DFT results

LuNaTe2 (R-3m) by r2SCAN+rVV10 => theoretical band gap 1.52 eV
protactinium monoxide (Fm-3m), spin-unpolarized by r2SCAN meta-GGA => theoretical band gap 0.00 eV
Hf2O11Sr2Ta2 (C2/c) by HSE06 hybrid DFT => theoretical band gap 5.06 eV
NaBiS2 (C2/c) by G0W0 with spin-orbit coupling => theoretical band gap 0.65 eV [lab value: NaBiS2 (alloy, Fm-3m): band gap = 1.4 eV (nanostructure, optical absorption)]
BaF9LiMgPb2 (Cm) by HSE06 hybrid DFT => theoretical band gap 6.21 eV
MnPaSi2 (Cmcm) by r2SCAN meta-GGA => theoretical band gap 0.00 eV
Ir2K3O9Y (P63/mmc) by r2SCAN meta-GGA => theoretical band gap 0.61 eV
BHO (R32) by HSE06 hybrid DFT => theoretical band gap 6.97 eV
Ba2Cd (I4/mmm) by r2SCAN+rVV10 => theoretical band gap 0.00 eV
Ba3Cl4Cs2Ge (Immm) by HSEsol => theoretical band gap 0.44 eV
vanadium(III) oxyfluoride (P213) by DFT (PBE) => theoretical band gap 0.00 eV
F5TeTl (P1) by HSE06 hybrid DFT => theoretical band gap 5.85 eV
rubidium monoxide (P21/c) by r2SCAN meta-GGA => theoretical band gap 1.45 eV
RbBS2 (R-3c) by HSE06 hybrid DFT => theoretical band gap 3.86 eV
tungsten phosphide (P-6m2), spin-unpolarized by r2SCAN meta-GGA => theoretical band gap 0.00 eV [lab value: WP (B31, Pnma): band gap = 0 eV (a metal, no gap)]
AgKTe (P63/mmc) by G0W0 with spin-orbit coupling => theoretical band gap 1.49 eV